First-principles data

Hf2TaTe6 (space group C2/m); DFT (LDA); electronic density of states near the Fermi level (within about 0.2 eV): 0.460 states/eV per atom
scandium oxide chloride (space group Pmmn); SevenNet-0+D3(BJ) (machine-learned potential); volume per atom: 18 Å³/atom
FeSCl7 (space group P1); r2SCAN+D3(BJ); maximum local spin moment: 3.879 μB
magnesium boronitride (space group P4/mmm), biaxially strained by -2% in the (001) plane; DFT-r2SCAN; volume per atom: 10 Å³/atom; vs experiment: unstrained Mg3BN3 (P63/mmc): volume 12.46 Å³/atom (diffraction)